DFT results

orthorhombic PtSi in Pnma; DFT-PBEsol; average volume per atom: 15 Å3/atom; vs experiment: volume 14.95 Å³/atom (diffraction)
Al₄CoRh₂Ru in P4mm; PET-OMat-S (machine-learned potential); average volume per atom: 13 Å3/atom
TiSc₂SiO₇ in Cm; DFT (LDA); average volume per atom: 12 Å3/atom
SnPbSr₂O₆ in C2/m; DFT-PBE; average volume per atom: 15 Å3/atom
Sc2Ge2Se3S2 in P-3m1; DFT (LDA); average volume per atom: 21 Å3/atom
Sn₃Cd₃Ni₂PtAg in Pm; MACE-MPA-0 (machine-learned potential); average volume per atom: 20 Å3/atom
ordered Cs₀.₅Rb₀.₅H in P4/mmm; DFT-PBEsol; average volume per atom: 29 Å3/atom
ordered Si₁.₅Ge₀.₅C in Cm; DFT-PBEsol; average volume per atom: 13 Å3/atom
NiPtCo₂Fe₂ in Amm2; DFT-PBEsol; average volume per atom: 12 Å3/atom
NbHfNO₃ in P2₁; DFT-r2SCAN; average volume per atom: 11 Å3/atom
B₄SbAs₃ in P4̄3m; DFT-PBE; average volume per atom: 15 Å3/atom
VRu₃Zr₃Si₂ in P6̄2m; PET-MAD-S 1.6 (machine-learned potential); average volume per atom: 16 Å3/atom
Ir2PdCuB2 in Cc; DFT-PBE; average volume per atom: 12 Å3/atom
PdCuSi3Ge in R3m; DFT-PBE; average volume per atom: 16 Å3/atom
ordered Cd₀.₇₅Hg₀.₂₅S₀.₂₅Te₀.₂₅Se₀.₅ in Cm; Stillinger-Weber (force field); average volume per atom: 28 Å3/atom
chalcopyrite copper gallium selenide in I4̄2d; DFT-PBEsol; average volume per atom: 21 Å3/atom; vs experiment: volume 21.76 Å³/atom (293 K, diffraction)
Ga₂InScO₆ in R3; DFT-PBEsol; average volume per atom: 11 Å3/atom
beta-silicon nitride in P6₃/m; DFT-PBEsol; average volume per atom: 10 Å3/atom; vs experiment: volume 10.42 Å³/atom (diffraction)
ordered Zr₀.₅Ti₀.₅NbN₂ in C2/m; PET-MAD-S 1.6 (machine-learned potential); average volume per atom: 11 Å3/atom
WC-type molybdenum monocarbide; DFT-PBEsol; average volume per atom: 10 Å3/atom
L12 Ag3Au in Pm-3m; MACE-MPA-0 (machine-learned potential); average volume per atom: 18 Å3/atom
ordered Hf₀.₅Ti₀.₅Ge in Amm2; DFT-PBE; average volume per atom: 18 Å3/atom
Ba2AlSb in Amm2; DFT-PBE; average volume per atom: 38 Å3/atom
ordered Hf₀.₅Ti₀.₅VZn₆ in I4/mmm; PET-MAD-S 1.6 (machine-learned potential); average volume per atom: 14 Å3/atom
cubic SrTiO3 in Pm-3m; DFT-PBE; average volume per atom: 12 Å3/atom; vs experiment: volume 11.91 Å³/atom (diffraction)
Fe (iron) in Fm3̄m; DFT-PBE (remark: doubtful); average volume per atom: 11 Å3/atom; vs experiment: Fe (Im-3m): volume 11.64 Å³/atom (10 K, diffraction)
ordered Hf₀.₂₅Zr₀.₂₅Ti₀.₅O₂ in P1; MACE-MPA-0+D3(BJ) (machine-learned potential); average volume per atom: 11 Å3/atom
4H-elemental silver in P6₃/mmc; DFT-PBEsol; average volume per atom: 17 Å3/atom; vs experiment: volume 18.04 Å³/atom (diffraction)
α-gallium(III) oxide in R3̄c; MACE-MPA-0+D3(BJ) (machine-learned potential); average volume per atom: 10 Å3/atom; vs experiment: Ga2O3 (C2/m): volume 10.44 Å³/atom (273 K, diffraction)
GaInO3 in Cm; DFT-PBE; average volume per atom: 13 Å3/atom; vs experiment: GaInO3 (P63/mmc): volume 11.42 Å³/atom (diffraction)
Al₅InN₆ in Pm; DFT-PBE; average volume per atom: 11 Å3/atom
SnTiSSe₃ in Pm; DFT (LDA); average volume per atom: 22 Å3/atom